Calculated properties

Task: estimate the GFN1-xTB (tight binding) result for skippenite (Bi₂Se₂Te) [R3̄m, no. 166] (under an applied pressure of 6 GPa).
Answer: volume 25.0 Å³/atom
Measurements on Bi2Se2Te (R-3m) at ambient pressure find a volume of 29.43 Å³/atom (diffraction).

Q: What does GGA-PBEsol give for monoclinic NaCdGaTe₃ [Cm, no. 8]?
A: The volume is 34.3 Å³/atom.

Q: What does optB88-vdW give for tetragonal NbCrN [P4/nmm, no. 129] (under uniaxial strain of +2% in the [001] direction)?
A: The volume is 11.5 Å³/atom.
In the lab, unstrained NbCrN (P4/nmm) shows a volume of 11.36 Å³/atom (diffraction).

Q: What does GGA-PBEsol give for VIrGe [F-43m]?
A: The volume is 16.0 Å³/atom.

Q: What does GGA-PBEsol give for Cs2LiAlCl6 [Fm-3m] (at 1 GPa)?
A: The volume is 23.9 Å³/atom.

Task: estimate the HSE06 hybrid DFT result for rhombohedral CsNCO [R3m, no. 160].
Answer: volume 27.6 Å³/atom

Task: estimate the r2SCAN meta-GGA result for trigonal W₃VSi₂C₆ [P3m1, no. 156] (under an applied pressure of 2.5 GPa).
Answer: volume 11.6 Å³/atom

Q: What does SCAN+rVV10 give for trigonal Sc₂GeSb₂Te₇ [P3̄m1, no. 164] (-1% (0001) biaxial strain)?
A: The volume is 30.4 Å³/atom.